Calculated properties

formula; symmetry; theory; remark; result; measured
Fe₄CoB₃; #63; r2SCAN meta-GGA; -; "largest atomic moment 2.96 μB; magnetisation 1.73 T; size of the spin polarisation at Fermi level 45 %; lead of parallel spins over the best other order 10 meV per magnetic atom"; -
PdC; #147; r2SCAN+rVV10; the magnetic order is undecided; "largest atomic moment 0.47 μB; magnetisation 0.21 T; size of the spin polarisation at Fermi level 78 %; lead of parallel spins over the best other order 0.0 meV per magnetic atom"; -
Mn₂FeGa; #139; r2SCAN meta-GGA; -; "largest atomic moment 3.37 μB; magnetisation 0.00 T; size of the spin polarisation at Fermi level 0.00 %; lead of parallel spins over the best other order -22 meV per magnetic atom"; saturation moment per atom 0.1775 μB (tetragonal Heusler (D0_22-type), 5 K, magnetometry)
Ni₂CoMoO₆; #2; r2SCAN+U; -; "largest atomic moment 2.58 μB; magnetisation 0.11 T; lead of parallel spins over the best other order -27 meV per magnetic atom"; -
CoGaVO₄; #74; r2SCAN+U; -; "largest atomic moment 2.50 μB; magnetisation 0.16 T; lead of parallel spins over the best other order -30 meV per magnetic atom"; -
GaCrMoTe₄; #160; r2SCAN+rVV10; the magnetic order is undecided; "largest atomic moment 3.17 μB; magnetisation 0.20 T; lead of parallel spins over the best other order 0.0 meV per magnetic atom"; -
SrCaVWO₆; #2; HSE06 hybrid DFT; -; "largest atomic moment 2.01 μB; magnetisation 0.00 T; lead of parallel spins over the best other order -70 meV per magnetic atom"; -
InRuO₄; #14; r2SCAN meta-GGA; -; "largest atomic moment 1.36 μB; magnetisation 0.00 T"; -
LaMn₂SnBi₂; #129; r2SCAN+rVV10; -; "largest atomic moment 4.17 μB; magnetisation 0.00 T; size of the spin polarisation at Fermi level 0.00 %; lead of parallel spins over the best other order -125.1 meV per magnetic atom"; -
BiV₃O₆; #19; r2SCAN+U+rVV10; -; "largest atomic moment 1.53 μB; magnetisation 0.00 T; lead of parallel spins over the best other order -21 meV per magnetic atom"; -
Ti₂Zn₃Si; #15; r2SCAN meta-GGA; the magnetic order is undecided; "largest atomic moment 0.07 μB; magnetisation 0.02 T; size of the spin polarisation at Fermi level 21 %; lead of parallel spins over the best other order 1 meV per magnetic atom"; -
LuNiGa2S5; Pc; r2SCAN+rVV10; -; "largest atomic moment 0.71 μB; magnetisation 0.00 T; size of the spin polarisation at Fermi level 0.00 %; lead of parallel spins over the best other order -19.3 meV per magnetic atom"; -
SrInRuO₅; #19; r2SCAN+rVV10; -; "largest atomic moment 1.42 μB; magnetisation 0.00 T; lead of parallel spins over the best other order -43 meV per magnetic atom"; -
Gd4Mo4O11; Pbam; r2SCAN+U; -; "largest atomic moment 6.86 μB; magnetisation 0.00 T"; -
LiNd2OsO6; P21/c; r2SCAN meta-GGA; 4f moments left out; "largest atomic moment 1.34 μB; magnetisation 0.00 T; lead of parallel spins over the best other order -20 meV per magnetic atom"; -
K₄LiTi₅F₂₀; #65; r2SCAN+U; the magnetic order is undecided; "largest atomic moment 0.71 μB; magnetisation 0.03 T"; -
Li₃ScNi₂; #123; r2SCAN meta-GGA; the magnetic order is undecided; "largest atomic moment 0.30 μB; magnetisation 0.05 T; size of the spin polarisation at Fermi level 20 %; lead of parallel spins over the best other order 1 meV per magnetic atom"; -
MnIrGa; #194; r2SCAN meta-GGA; -; "largest atomic moment 3.80 μB; magnetisation 0.00 T; size of the spin polarisation at Fermi level 0.00 %; lead of parallel spins over the best other order -36 meV per magnetic atom"; -
CoFe₂In₃AlO₁₀; #160; r2SCAN+U; the magnetic order is undecided; "largest atomic moment 3.82 μB; magnetisation 0.00 T"; -
Fe₃Al₂Si; #164; r2SCAN meta-GGA; the magnetic order is undecided; "largest atomic moment 1.12 μB; magnetisation 0.00 T; size of the spin polarisation at Fermi level 0.00 %; lead of parallel spins over the best other order -2 meV per magnetic atom"; -
Sc2TaWFe8; P3m1; r2SCAN meta-GGA; -; "largest atomic moment 2.59 μB; magnetisation 1.13 T; size of the spin polarisation at Fermi level 35 %; lead of parallel spins over the best other order 11.9 meV per magnetic atom"; -
MgZn₄Fe₂O₈; #160; r2SCAN+U; -; "largest atomic moment 3.76 μB; magnetisation 0.00 T; lead of parallel spins over the best other order -145 meV per magnetic atom"; -
KMgMnF6; Cccm; r2SCAN+U; -; "largest atomic moment 3.31 μB; magnetisation 0.00 T; lead of parallel spins over the best other order -4 meV per magnetic atom"; -
Sr₂Co₂ScN₃; #36; r2SCAN meta-GGA; -; "largest atomic moment 1.41 μB; magnetisation 0.00 T; lead of parallel spins over the best other order -349 meV per magnetic atom"; -